First-principles data

According to r2SCAN, monoclinic ordered NiW₀.₅Mo₀.₅O₄ [C2/m] has a calculated lowest unoccupied minus highest occupied band energy on the Brillouin-zone sampling grid (can exceed the band gap, 0 if smaller than 0.1 eV) of 2.26 eV.
At the r2SCAN level, CdMnO2 [R-3m] (-2.4% biaxial strain in the (0001) plane) (remark: doubtful) shows a DOS near EF (about ±0.2 eV) of 0.087 states/eV per atom and a spin polarization around the Fermi energy of 86.81 %.
According to PBE, trigonal InCuAu₂ [P3m1] has a calculated E_gap of 0.00 eV.
According to PBEsol, orthorhombic Ir₅Ru₃ [Amm2] ((001) in-plane biaxial strain of -1.2%) (remark: doubtful: the k-mesh, or the interpolation on it, may be too coarse) has a DOS near EF (about ±0.2 eV) of 0.918 states/eV per atom.
At the LDA level, an ultrathin sheet of VHfSe₄ shows a DOS near EF (about ±0.2 eV) of 0.504 states/eV per atom, a spin polarization around the Fermi energy of 74.72 % and a maximum local spin moment of 1.206 μ_B.
According to PBE, 3C-SiC [F4̄3m] ((111) in-plane biaxial strain of -3%) has a hole conductivity effective mass (directional harmonic mean) of 0.522 m0, an elastic strain energy of 36.83 meV per atom and a mean in-plane stress σ∥ (positive = tensile) of -19.57 GPa. In experiments on unstrained SiC (3C, F-43m), the hole mass is 0.45 m_e.
According to PBE, hexagonal GaCa₆N₅ [P6₃/mcm] (lattice fixed to that of Sr₆GaN₅) has a calculated E_gap of 0.88 eV.
At the r2SCAN level, triclinic ordered LiAl₀.₂₅Ga₀.₇₅O₂ [P1] ((001) in-plane biaxial strain of -2.4%) shows a unit-cell parameter a of 4.860 Å, a unit-cell edge length b of 5.239 Å, a c-axis length of 6.475 Å, a D_calc of 3.947 g/cm3, an average nearest-neighbor distance ⟨dNN⟩ of 1.842 Å and a shortest Al–X distance (X in the first shell) of 1.756 Å.
At the r2SCAN level, orthorhombic ordered Hf₀.₇₅Zr₀.₂₅O₂ [Amm2] shows a formation energy per atom of -3.85 eV/atom.
At the PBEsol level, HfZrCN [P2/m] (started as P2/m (form 2)) shows a shortest interatomic distance involving Zr of 2.291 Å.
At the PET-OMat-S (machine-learned potential) level, BaS [P63/mmc] (+0.8% uniaxial strain along [1-100]) shows an elastic strain energy of 0.357 meV per atom and a uniaxial stress (tension positive) of 0.423 GPa.
According to PBEsol, orthorhombic In₂Sc₂YN₅ [Immm] ((100) in-plane biaxial strain of -2%) has an atomic volume of 12.1 Å^3/atom.
According to PBEsol, monoclinic ordered Cu₂Sn₀.₅Si₀.₅O₄ [C2/m] has a D_calc of 5.997 g/cm3, an average nearest-neighbor distance ⟨dNN⟩ of 1.885 Å, a unit-cell parameter a of 10.62 Å, a unit-cell edge length b of 5.658 Å, a c-axis length of 5.814 Å and a cell angle beta (conventional cell) of 123.0 degrees.
At the PBEsol level, monoclinic TaTiHf₂O₈ [P2] shows a net magnetic moment μ of 0.06 μB per atom.
According to PET-OMat-S (machine-learned potential), Mo4GaTe8 [F-43m] has a bulk modulus B0 of 61 GPa.
At the PBE level, HfVTi2O8 [Cmm2] (remark: doubtful: the average over energy may be far from the value at the Fermi level itself, and can even change the other way) shows a DOS near EF (about ±0.4 eV) of 0.267 states/eV per atom.
According to HSE06, an ultrathin sheet of H₂ZnO₂ (biaxially strained in plane by +0.5%) has an electron affinity of 1.14 eV.
At the PBE level, zinc-blende InP [F4̄3m] shows a Poisson's ratio νH in the Hill approximation of 0.276, a HV (empirical estimate) of 4.730 GPa, a polycrystalline longitudinal sound velocity of 4.702 km s⁻¹, a vt (polycrystal) of 2.615 km s⁻¹ and a θD^el of 291.1 K. When InP (F-43m) is measured, the Poisson's ratio is 0.36, the Knoop hardness is 535 kgf/mm² (cubic, 298 K), the longitudinal speed of sound is 5.13 km/s, the transverse speed of sound is 3.1 km/s and the Debye temperature is 420 K (zincblende, 273 K, calorimetric).
At the PW91 level, fluorite-type CoSi₂ shows a bulk modulus B0 of 180 GPa. Experiment gives CoSi2 (Fm-3m) a bulk modulus of 158 GPa (298 K, 660 A film on Si(100), from fitted C11 and C12, Brillouin scattering).
According to WC, NbP [I41md] (-3% uniaxial strain along [110], other dimensions held) (remark: without LO-TO splitting) has a highest phonon wavenumber at q = 0 (without LO–TO splitting) of 413 cm^-1. As measured, unstrained NbP (non-centrosymmetric body-centred tetragonal (NbAs type), I41md) has a highest zone-centre phonon of 389.2 cm⁻¹ (single crystal, 300 K, polarized micro-Raman).
At the PBEsol level, tetragonal ordered ZrGe₀.₅Si₀.₅O₄ [I4̄] (uniaxial strain ε = -2.4% along [001]) (remark: doubtful) shows a hole conductivity effective mass (directional harmonic mean) of 1.570 m0.
According to PBE, GaInO3 [P63/mmc] (on the lattice of ScInO3) has an average nearest-neighbor distance ⟨dNN⟩ of 2.088 Å and a ⟨d⟩ from the Ga site to its 5 NNs of 2.031 Å.
According to LDA, rhombohedral ordered SnSi₁.₅Ge₁.₅C [R3m] has a calculated E_gap of 0.00 eV.
According to mBJ, Mg2Zn3O5 [Imm2] (+3% biaxial strain in the (010) plane, other dimensions held) has a calculated E_gap of 3.11 eV. Experiment gives Zn0.6Mg0.4O (alloy, wurtzite, P63mc) an optical gap of 4.35 eV (film, 298 K, approximate, excitonic absorption edge, barrier layers, optical transmittance).
According to SevenNet-l3i5 (machine-learned potential), Ru4SiGe3 [R3] (remark: without LO-TO splitting) has a highest phonon wavenumber at q = 0 (without LO–TO splitting) of 397 cm^-1.
At the r2SCAN level, orthorhombic ordered Ge₀.₂₅Si₀.₇₅ [Pmn2₁] ((001) in-plane biaxial strain of +1.5%) shows an elastic strain energy of 4.808 meV per atom and a mean in-plane stress σ∥ (positive = tensile) of 2.494 GPa.
According to SevenNet-l3i5 (machine-learned potential), rhombohedral NbTi₃HfN₅ [R3m] has a formation energy per atom of -1.59 eV/atom.
At the r2SCAN level, trigonal TiSc₅N₆ [P3̄m1] shows a DOS near EF (about ±0.4 eV) of 0.137 states/eV per atom.
At the PBEsol level, monoclinic Ni₃Fe₃C₂ [C2] (uniaxial strain ε = -3% along [001]) shows an atomic volume of 9.5 Å^3/atom.
At the PBEsol level, kalsilite (AlKSiO₄) [P6₃] ((112̄0) in-plane biaxial strain of -1%) shows an ε⊥ (normal to the (112̄0) plane) of 0.584 %.
According to PBEsol, Mg3Hg3Se2Te4 [P3m1] has a modulus of rigidity (Hill average) of 13.13 GPa, a Hill-averaged Young's modulus of 35.63 GPa, an elastic stiffness constant C11 of 64.88 GPa, an elastic stiffness constant C12 of 33.94 GPa, an elastic stiffness constant C13 of 27.72 GPa and an elastic stiffness constant C33 of 64.00 GPa.
At the PBEsol level, monoclinic Ga₂GeSiO₇ [Cm] shows a D_calc of 4.895 g/cm3, an average nearest-neighbor distance ⟨dNN⟩ of 1.733 Å, a unit-cell parameter a of 6.163 Å, a unit-cell edge length b of 8.246 Å, a c-axis length of 4.842 Å and a cell angle beta (conventional cell) of 103.9 degrees.